{"compound": "Cu₂InGaS₄", "space_group": "I4̄", "method": "LDA", "E_f [eV per atom]": -0.68}
{"compound": "NaCoCrO4", "space_group": "Pmmn", "method": "PBE+U", "E_f [eV per atom]": -1.80}
{"compound": "InNaO", "space_group": "P4/mmm", "system": "under biaxial strain of +0.5% in the (001) plane", "method": "r²SCAN", "density of electronic states g(E) within roughly 0.2 eV on either side of the Fermi level [states/eV per atom]": 0.198}
{"compound": "orthorhombic tridymite (silicon dioxide)", "space_group": "C222₁", "system": "under biaxial strain of -1% in the (001) plane", "expt.": "SiO2 (amorphous): electron mass = 0.5 m_e (film, tunnelling effective mass, thermally grown thin oxide, Fowler-Nordheim tunnelling)", "method": "GGA-PBEsol", "effective mass of electrons [m_e]": 0.54}
{"compound": "In₃Ga₂AlP₆", "space_group": "Cm", "system": "+2% strain applied along the [100] axis", "method": "r²SCAN", "unit cell dimension a [Å]": 13.63, "b-axis length [Å]": 4.007, "c-axis length [Å]": 11.33, "density ρ [g/cm³]": 4.153, "average nearest-neighbor distance [Å]": 2.422, "shortest Ga–neighbor distance in the first coordination shell [Å]": 2.376}
{"compound": "cubic BaZrO3", "space_group": "Pm-3m", "system": "-0.8% biaxial strain in the (110) plane", "expt.": "unstrained BaZrO3 (cubic perovskite, Pm-3m): smallest direct gap = 4.86 eV (UV-visible transmittance)", "method": "GGA-PBE", "calculated min. direct gap [eV]": 3.332}
{"compound": "NbGe", "space_group": "F4̄3m", "method": "GGA-PBEsol", "mean atomic volume [Å³/atom]": 24.1}
{"compound": "HfZrGe₂O₈", "space_group": "C222", "method": "CHGNet 0.3.0 (machine-learned potential)", "remark": "without LO-TO splitting", "highest optical phonon frequency at Γ [cm^-1]": 818}
{"compound": "TiTaSe₂Te₂", "space_group": "P6̄m2", "method": "r2SCAN+rVV10", "mean atomic volume [Å³/atom]": 24.9}
{"compound": "WNbS2Se2", "space_group": "P3m1", "method": "PBE+D3(BJ)", "mean atomic volume [Å³/atom]": 19.2}
{"compound": "Sc3InAl2N6", "space_group": "C2", "system": "-3% uniaxial strain along [001], other dimensions held", "method": "PBE0", "calculated bandgap [eV]": 3.08}
{"compound": "CdZn4SSe4", "space_group": "Imm2", "method": "r2SCAN+D3(BJ)", "static k value": 9.3}
{"compound": "tungsten(VI) oxide", "space_group": "P1", "expt.": "WO3 (P21/c): volume = 13.22 Å³/atom (diffraction)", "method": "GGA-PBE", "mean atomic volume [Å³/atom]": 16.2}
{"compound": "SrSnSi₂", "space_group": "P4/mmm", "system": "pressurized to 0.5 GPa", "method": "r²SCAN", "unit cell dimension a [Å]": 4.639, "c-axis length [Å]": 4.240, "density ρ [g/cm³]": 4.777, "average nearest-neighbor distance [Å]": 3.143, "average distance from the Si site to its 12 nearest neighbors [Å]": 3.188}
{"compound": "Sn₃GeO₈", "space_group": "Cm", "method": "optB88-vdW", "remark": "doubtful: it includes the strain energy of another functional's geometry", "E_f [eV per atom]": -1.69}
{"compound": "WTaP₂I₂", "space_group": "P6̄m2", "method": "rev-vdW-DF2", "density ρ [g/cm³]": 8.848, "average nearest-neighbor distance [Å]": 2.667, "unit cell dimension a [Å]": 3.428, "c-axis length [Å]": 12.55, "average distance from the Ta site to its 6 nearest neighbors [Å]": 2.509}
{"compound": "HfSiC₂", "space_group": "P6₃mc", "method": "GGA-PBEsol", "mh* (harmonic average over directions) [m_e]": 0.376, "shear modulus (VRH average) [GPa]": 56.36, "Young's modulus E in the Hill approximation [GPa]": 152.6, "elastic constant C11 [GPa]": 291.3, "elastic constant C12 [GPa]": 101.4}
{"compound": "NbMoTiVSi4", "space_group": "Pmm2", "method": "GGA-PBEsol", "unit cell dimension a [Å]": 3.085, "b-axis length [Å]": 7.855, "c-axis length [Å]": 4.754, "density ρ [g/cm³]": 5.765, "average nearest-neighbor distance [Å]": 2.556, "shortest Si–neighbor distance in the first coordination shell [Å]": 2.511}
{"compound": "ScNi₃", "space_group": "Pm3̄m", "method": "GGA-PBEsol", "density ρ [g/cm³]": 7.526, "average nearest-neighbor distance [Å]": 2.583, "unit cell dimension a [Å]": 3.654, "average distance from the Ni site to its 12 nearest neighbors [Å]": 2.583}
{"compound": "BaCaCd₂Si₂", "space_group": "Pmm2", "method": "PET-MAD-S 1.6 (machine-learned potential)", "remark": "without LO-TO splitting", "highest optical phonon frequency at Γ [cm^-1]": 316}
{"compound": "Sr₂HfRuO₆", "space_group": "C2/m", "system": "under biaxial strain of +3% in the (001) plane", "method": "vdW-DF-cx", "magnetic moment per atom [μB/atom]": 0.20}
{"compound": "GeSi₉", "space_group": "Cm", "method": "Tersoff (force field)", "Debye temperature ΘD from the average sound velocity [K]": 540.0}
{"compound": "BaPd₂P₂", "space_group": "I4/mmm", "system": "starting from the C2/m structure", "method": "GGA-PBE", "E_f [eV per atom]": -0.77}
{"compound": "Cd3SeTe2", "space_group": "P3m1", "system": "-1.2% uniaxial strain along [0001]", "method": "LDA", "remark": "without LO-TO splitting", "highest optical phonon frequency at Γ [cm^-1]": 189}